Calculated properties

r²SCAN-L run on intermetallic Zr2TiRh3 (Immm, no. 71) finished: calculated band-gap energy = 0.0 eV
r²SCAN run on intermetallic CoNi4 (I4/m, no. 87), (001)-oriented surface, 3.5 Å thick finished: calculated band-gap energy = 0.0 eV
HSE run on intermetallic NbMoAl6 (C2/m, no. 12), (010)-oriented surface, 9.7 Å thick finished: calculated band-gap energy = 0.0 eV
mTASK run on magnesium boronitride (P4/mmm, no. 123) finished: calculated band-gap energy = 1.7 eV
HSE run on intermetallic Fe5Co3PtNi (P4mm, no. 99), (110)-oriented surface, 5.8 Å thick finished: calculated band-gap energy = 0.0 eV
GGA-PBEsol run on intermetallic LaAg4Al2, (100) surface slab, ~10 Å thick, indexed on the ordered crystal's axes, outermost Ag replaced by Cu finished: calculated band-gap energy = 0.0 eV
GGA-PBEsol run on HgZnSe2 (Cm) finished: calculated band-gap energy = 0.0 eV
HSE run on intermetallic WAgCu (I4mm, no. 107) finished: calculated band-gap energy = 0.0 eV
r²SCAN+D3(BJ)-ATM run on LiBaGaP2 (C2/m), (100) surface, 10.8 Å film finished: calculated band-gap energy = 0.8 eV
HSE run on WSi2C3, (010) film, about 14 Å thick (on the ordered crystal's own axes), with Ge for the outermost C finished: calculated band-gap energy = 0.0 eV
HSE12 run on potassium aluminum fluoride (K2AlF6), (10-10) surface slab, ~10 Å thick, indexed on the ordered crystal's axes, outermost K replaced by Rb finished: calculated band-gap energy = 0.0 eV
r²SCAN-L run on intermetallic Hf2Ni2GaBi (I-42d, no. 122) finished: calculated band-gap energy = 0.4 eV
r²SCAN run on intermetallic ThNiAl (P-62m, no. 189), (10-10)-oriented surface, 6.0 Å thick finished: calculated band-gap energy = 0.0 eV
PBEsol+SOC run on intermetallic Ni3Cu4 (C2/m, no. 12) finished: calculated band-gap energy = 0.0 eV
GGA-PBEsol run on intermetallic CoPd4 (C2/m, no. 12) (remark: doubtful: it relaxed to a cell whose proportions differ from the given one's by over 8%) finished: calculated band-gap energy = 0.0 eV
GGA-PBEsol run on cesium lithium mercury fluoride (CsLiHgF6) (P312, no. 149) finished: calculated band-gap energy = 0.0 eV
HSE run on intermetallic Sc2PdCuAl4 (Amm2, no. 38), (010)-oriented surface, 10.3 Å thick finished: calculated band-gap energy = 0.0 eV
HSEsol run on copper arsenide (Cu4As) (I4/m, no. 87) finished: calculated band-gap energy = 0.0 eV
PBE0 run on Bi5SbTe4S5 (Cm, no. 8) finished: calculated band-gap energy = 1.3 eV
SG4 run on intermetallic La5Ir2Zn5, (100) surface slab, slab thickness of about 12 Å, surface indexed in the ordered cell finished: calculated band-gap energy = 0.0 eV
HSE run on TiCuAl (P-6m2), (11-20) surface, 10.5 Å film finished: calculated band-gap energy = 0.0 eV
HSE run on nickel monosilicide, (001) surface slab, ~8 Å thick finished: calculated band-gap energy = 0.0 eV
DD-RSH-CAM run on K2SiP2 (Ibam, no. 72) finished: calculated band-gap energy = 2.3 eV
GGA-PBEsol run on Co2N (P-31m) finished: calculated band-gap energy = 0.0 eV
WC run on MoCr, (110) film, about 10 Å thick, with W for the outermost Cr finished: calculated band-gap energy = 0.0 eV
HSE run on tin lead oxide (SnPb3O8) (Pm, no. 6) finished: calculated band-gap energy = 0.8 eV
GW (G0W0@r²SCAN) run on ZrTiO4 (P-421m), (100) surface, 7.1 Å film finished: calculated band-gap energy = 5.2 eV [experiment: bulk ZrTiO4 (alloy, Pbcn): band gap = 3.65 eV (diffuse reflectance at room temperature)]
HSE run on Ba4In3GaBi4 (P3m1) finished: calculated band-gap energy = 0.6 eV
TM run on Ba3AsClBr2 (P4/mmm, no. 123) finished: calculated band-gap energy = 0.9 eV
rVV10 run on SbSeCl (R-3m, no. 166), isolated sheet, 1-layer finished: calculated band-gap energy = 1.3 eV
HSEsol run on rubidium gadolinium telluride (RbGdTe4) (P4/nbm, no. 125), (100)-oriented surface, 6.8 Å thick finished: calculated band-gap energy = 1.5 eV
HSE run on intermetallic LaAu2Ag2 (I4/mmm, no. 139), (100)-oriented surface, 6.0 Å thick finished: calculated band-gap energy = 0.0 eV